{"compound": "trigonal magnesium antimonate (MgSb2O6)", "space_group": "P-31m", "method": "rSCAN", "enthalpy of formation [eV/atom]": -2.0, "experimental value": "MgSb2O6 (bystromite (tetragonal), P42/mnm): formation enthalpy = -1743 kJ/mol, or -2.007 eV/atom (powder, 298.15 K, high-temperature oxide melt solution calorimetry)"}
{"compound": "monoclinic Y3Sc2SiTe5", "space_group": "C2/m", "system": "biaxially strained by +1.6% in the (010) plane", "method": "BLYP", "DOS near EF (about ±0.4 eV) [states/eV per atom]": 0.355}
{"compound": "monoclinic Ta2NiMo6", "space_group": "C2/m", "method": "PET-OMat-S (machine-learned potential)", "atomic volume [Å³/atom]": 16}
{"compound": "monoclinic V4Pd5Pt3", "space_group": "C2", "system": "biaxially strained by +3% in the (001) plane", "method": "DFT-PBEsol", "calculated band-gap energy [eV]": 0.0}
{"compound": "orthorhombic HfTi2Pd4Sb4", "space_group": "Ama2", "method": "PET-OMat-S (machine-learned potential)", "enthalpy of formation [eV/atom]": -0.6}
{"compound": "tetragonal Na2HCl", "space_group": "P4/mmm", "method": "PBEsol+D3", "strong-absorption onset (α = 10 μm⁻¹) [eV]": 4.179, "optical reflectance for 589 nm light [%]": 8.061, "refractive index n (λ = 589 nm)": 1.793, "k at 589 nm": 0.000, "refractive index n (λ = 193 nm)": 1.409, "k at 193 nm": 0.949}
{"compound": "Hg2Cd4S3Se3", "space_group": "P3m1", "system": "+1.6% biaxial strain in the (0001) plane", "method": "Stillinger-Weber (force field)", "atomic volume [Å³/atom]": 27}
{"compound": "rhombohedral RbYbSe2", "space_group": "R-3m", "method": "hybrid DFT (HSE06)", "remark": "doubtful: two programs disagree under PBEsol; 4f levels left out", "calculated band-gap energy [eV]": 2.8}
{"compound": "rhombohedral Co5Pd2Ni", "space_group": "R3m", "method": "WC", "magnetic moment per atom [μB/atom]": 1.2}
{"compound": "CCl4", "space_group": "Fdd2", "method": "PBEsol+D3", "atomic volume [Å³/atom]": 25}
{"compound": "tetragonal Sr2PtAuGa12", "space_group": "I4/mmm", "system": "+3% (100) biaxial strain, out-of-plane dimension fixed", "method": "DFT (r2SCAN)", "DOS near EF (about ±0.4 eV) [states/eV per atom]": 0.287, "E_strained − E_unstrained [meV/atom]": 17.20, "mean in-plane normal stress in the tension-positive convention [GPa]": 4.283}
{"compound": "orthorhombic BiInS3", "space_group": "Cmc2_1", "method": "r²SCAN+D3(BJ)", "enthalpy of formation [eV/atom]": -0.6}
{"compound": "Zr3SiN", "space_group": "Cmcm", "method": "HISS", "calculated band-gap energy [eV]": 0.0}
{"compound": "β-cristobalite silica", "space_group": "I-42d", "system": "[100]–[001] shear strain: +2.25%", "method": "DFT (r2SCAN)", "me* [m₀]": 0.55, "experimental value": "SiO2 (amorphous): electron mass = 0.5 m_e (film, tunnelling effective mass, thermally grown thin oxide, Fowler-Nordheim tunnelling)"}
{"compound": "Ta2Au3", "space_group": "I4/mmm", "method": "PET-MAD-S 1.6 (machine-learned potential)", "c44 [GPa]": 74.45, "Poisson's ratio (Hill)": 0.342, "polycrystalline longitudinal sound velocity [km/s]": 3.627, "polycrystalline transverse sound velocity [km/s]": 1.777, "Debye temperature derived from elastic moduli [K]": 229.5}
{"compound": "tetragonal EuCo4P3", "space_group": "P4/mmm", "system": "lattice fixed to that of EuCu4P3", "method": "hybrid DFT (HSE06)", "magnetic moment per atom [μB/atom]": 1.7}
{"compound": "CdP2", "space_group": "Pna21", "system": "+2% biaxial strain in the (100) plane, other dimensions held", "method": "hybrid DFT (HSE06)", "calculated Eg (direct) [eV]": 2.267, "mh* (harmonic average over directions) [m₀]": 0.615, "E_strained − E_unstrained [meV/atom]": 6.974, "mean in-plane normal stress in the tension-positive convention [GPa]": 2.530, "experimental value": "unstrained CdP2 (P43212): band gap = 2.02 eV (single crystal, 293 K)"}
{"compound": "tetragonal Sr2BiI", "space_group": "P4/mmm", "system": "lattice fixed to that of Ca2BiI", "method": "DFT-PBEsol", "average nearest-neighbor distance ⟨dNN⟩ [Å]": 3.145, "average nearest-neighbor distance at the 6-coordinate Sr site [Å]": 3.204}
{"compound": "monoclinic Ge6SSe4Te", "space_group": "Cm", "method": "PET-OMAD-S (machine-learned potential)", "enthalpy of formation [eV/atom]": -0.2}
{"compound": "Cd2Zn5Te7", "space_group": "R3m", "system": "-0.5% biaxial strain in the (0001) plane", "method": "PET-OMAD-S (machine-learned potential)", "E_strained − E_unstrained [meV/atom]": 0.381, "mean in-plane normal stress in the tension-positive convention [GPa]": -0.427}
{"compound": "tetragonal tin dioxide (SnO2)", "space_group": "I4/m", "method": "DFT-PBEsol", "me* [m₀]": 0.30, "experimental value": "SnO2 (P42/mnm): electron mass = 0.3 m_e (density-of-states)"}
{"compound": "tetragonal Na2LaReN4", "space_group": "I-4", "method": "PET-OMat-S (machine-learned potential)", "atomic volume [Å³/atom]": 18}
{"compound": "MgAg2SnTe4", "space_group": "Aem2", "method": "hybrid DFT (HSE06)", "calculated band-gap energy [eV]": 0.8}
{"compound": "monoclinic In5Sn2", "space_group": "C2/m", "system": "+0.5% [100] uniaxial strain", "method": "DFT (r2SCAN)", "longest Sn bond length in the first coordination shell [Å]": 3.452, "average transverse strain [%]": -0.152}
{"compound": "tetragonal CaCoAs2", "space_group": "P4/nmm", "system": "at 6 GPa", "method": "BEEF-vdW", "atomic volume [Å³/atom]": 18}
{"compound": "C8H12S4", "space_group": "P-1", "method": "vdW-DF-cx", "mh* (harmonic average over directions) [m₀]": 1.980}
{"compound": "Zr3Pt2NiSi3", "space_group": "Imm2", "system": "on the lattice of Ti3Pt2NiSi3", "method": "TASK", "me* [m₀]": 0.91}
{"compound": "Si5C", "space_group": "Fmmm", "method": "GFN1-xTB (tight binding)", "atomic volume [Å³/atom]": 19}
{"compound": "cubic perovskite sodium tantalate", "method": "DFT-PBEsol", "atomic volume [Å³/atom]": 12, "experimental value": "volume = 12.15 Å³/atom (diffraction)"}
{"compound": "ThCr2Si2-type BaCu2S2", "system": "[001]–[100] shear strain: +5.4%", "method": "DFT-PBEsol", "minimum optical phonon frequency ω_min at the Γ point (imaginary modes negative) [cm⁻¹]": 67.09}
{"compound": "Ta2Al3Ti2", "space_group": "R-3m", "method": "rVV10", "DOS near EF (about ±0.2 eV) [states/eV per atom]": 0.950, "polycrystalline shear modulus in the Voigt-Reuss-Hill approximation [GPa]": 29.05, "VRH-averaged elastic modulus E [GPa]": 81.20, "c11 [GPa]": 214.1, "c12 [GPa]": 102.8, "c13 [GPa]": 74.91}
{"compound": "orthorhombic Cs2PdS2", "space_group": "Immm", "method": "DFT (r2SCAN)", "enthalpy of formation [eV/atom]": -1.1}